Simulation summary

Compound, Space group, Case, Theory, Remark, Result, lab value
rhombohedral trinickel disulphide, -, "(10-11) surface, 8.1 Å film", r²SCAN, -, calculated band gap 0.00 eV, "bulk Ni3S2 (R32): band gap = 0 eV (a metal, no gap)"
TiNbCN, P4/mmm, "Vac_Ti^{0}, 32-atom cell, from the pure elements", GGA-PBEsol, -, formation energy 4.25 eV, -
AgGaSeTe, Cm, "(010) surface, 5.9 Å film", optB88-vdW, "doubtful: the cells may differ in a second way, such as a distortion that only some of them made, so their differences needn't come from the stated change", work function 4.77 eV, -
rock-salt titanium(III) nitride, -, -, DFT-LDA, -, density of states within about 0.2 eV of the Fermi level 0.393 states/eV per atom; mean Fermi velocity 7.463 10⁵ m/s, -
FePd3Cu3Al, P-4m2, "Ga_Cu (next to 4 Al, 4 Cu and 4 Pd), 8.33% Ga", GGA-PBEsol, -, lattice constant a 3.716 Å; lattice constant c 7.572 Å; mean distance from the doped site to its 12 nearest neighbours 2.648 Å; change in volume per atom 0.847 %, -
rock-salt zirconium(III) nitride, -, "(001) surface, 13.8 Å film", GGA-PBE, -, mean distance to the nearest neighbour 2.236 Å; distance between the film's outermost nuclei 11.56 Å; shortest distance between two atoms 2.138 Å, -
bcc wolfram, -, -, r²SCAN, -, density of states within about 0.2 eV of the Fermi level 0.391 states/eV per atom; mean Fermi velocity 8.580 10⁵ m/s, -
Pd5PtGa2, I4/mmm, -, MACE-MPA-0 (machine-learned potential), -, volume 15.3 Å³/atom, -
MoSSe, P63mc, "ultrathin sheet, 3 layers", HSE06@PBE, -, calculated smallest direct gap 1.072 eV, -
Fe3Sn, -, "slab model of the (0001) surface, about 8 Å thick", GGA-PBE, -, work function 4.52 eV, -
AlB2-type yttrium disilicide, -, "Vac_Y^{0}, 24-atom cell, Y-rich", PET-MAD-S 1.6 (machine-learned potential), -, formation energy 3.16 eV, -
HfTa2C3, I4/mmm, "(110) surface, 9.0 Å film", GGA-PBEsol, -, density of states within about 0.2 eV of the Fermi level 0.217 states/eV per atom, -
NbSi2C3, P3m1, "B_C (next to 1 Nb and 3 Si), 1 in 12", r²SCAN, -, substitution energy 1.08 eV, -
Sn3S5Se, R3, "ultrathin sheet, 1 layer", PBEsol+D3(BJ), -, calculated smallest direct gap 1.649 eV, -
GaAlN2, P3m1, "(11-20) surface, 7.9 Å film", HSE06@PBE, -, ionization potential 6.57 eV, -
Nb3CN2, I4/mmm, -, GGA-PBEsol, -, formation energy -1.03 eV/atom, -